Computed values

formula & space group & case & functional & remark & highest optical phonon frequency at Γ [cm⁻¹] & observed \\
\hline
4H-stannic sulfide & - & - & optB88-vdW & without LO-TO splitting & 334 & SnS2 (P-3m1): highest zone-centre phonon = 339 cm⁻¹ (single crystal, room-temperature far-infrared reflectivity) \\
Ni3AgN & Pm-3m & +3% biaxial strain in the (001) plane & r2SCAN meta-GGA & without LO-TO splitting & 643 & - \\
LaWF$_{6}$ & Fm-3m & - & DFT (PBEsol) & without LO-TO splitting & 551 & - \\
RbCa$_{2}$Cl$_{5}$ & Immm & under an applied pressure of 1.5 GPa & r²SCAN+D3(BJ) & without LO-TO splitting & 286 & - \\
V2H & C222 & - & PET-OMAD-S (machine-learned potential) & without LO-TO splitting & 1534 & - \\
Tl$_{2}$SrPb$_{2}$Se$_{4}$ & C2/m & - & SevenNet-l3i5 (machine-learned potential) & doubtful: it relaxed to a cell whose proportions differ from the given one's by over 8%; without LO-TO splitting & 169 & - \\
Cr$_{2}$AlB & P6$_{3}$/mmc & +1.6% strain along the [11-20] axis, no transverse cell relaxation & DFT (PBEsol) & without LO-TO splitting & 727 & - \\
Ca$_{3}$SiO$_{5}$ (C3S) & P-43m & - & BEEF-vdW & without LO-TO splitting & 890 & - \\
RhPdCuAl & F-43m & under an applied pressure of 12 GPa & HSE06 hybrid DFT & without LO-TO splitting & 312 & - \\
Ra$_{2}$YMoO$_{6}$ & Fm-3m & +0.75% equibiaxial strain in (001) & r2SCAN meta-GGA & without LO-TO splitting & 740 & - \\
Ti3Pt2Ga & P4/mmm & - & HSE06 hybrid DFT & without LO-TO splitting & 305 & - \\
Ta$_{2}$TiSi$_{3}$C$_{6}$ & P3m1 & - & r2SCAN meta-GGA & without LO-TO splitting & 786 & - \\
ordered Zn$_{0.2}$Hg$_{0.8}$S$_{0.2}$Se$_{0.2}$Te$_{0.6}$ & Cm & - & optPBE-vdW & without LO-TO splitting & 216 & - \\
ordered NbOI$_{0.5}$Br$_{1.5}$ & P1 & uniaxially strained by +1% along [010] & r²SCAN+D3(BJ) & without LO-TO splitting & 495 & - \\
Ti$_{3}$Al (trititanium aluminide) & I4/mmm & - & PET-OMAD-S (machine-learned potential) & without LO-TO splitting & 325 & - \\
CdMoN2 & P63mc & on the lattice of ZnMoN2 & DFT (PBEsol) & without LO-TO splitting & 984 & - \\
MgHg2Zn2S5 & Imm2 & - & HSE06 hybrid DFT & without LO-TO splitting & 381 & - \\
Rb$_{2}$MgSiSe$_{4}$ & I-42m & - & HSE06 hybrid DFT & without LO-TO splitting & 427 & - \\
T′-lanthanum copper oxide & I4/mmm & -1.5% equibiaxial strain in (100) & r2SCAN meta-GGA & without LO-TO splitting & 500 & unstrained La2CuO4 (Cmce): highest zone-centre phonon = 684 cm⁻¹ (10 K, infrared reflectance with Kramers-Kronig analysis) \\
HfTaCu & I4mm & - & DFT (PBEsol) & without LO-TO splitting & 170 & - \\
SbTeCl & C2/m & - & rVV10 & without LO-TO splitting & 175 & - \\
B3 magnesium selenide & - & +3% equibiaxial strain in (001) & r2SCAN meta-GGA & without LO-TO splitting & 269 & - \\
TaRu2Al & I-4m2 & - & HSE06 hybrid DFT & without LO-TO splitting & 325 & - \\
Be$_{2}$F$_{3}$I & Cm & - & rVV10 & without LO-TO splitting & 989 & - \\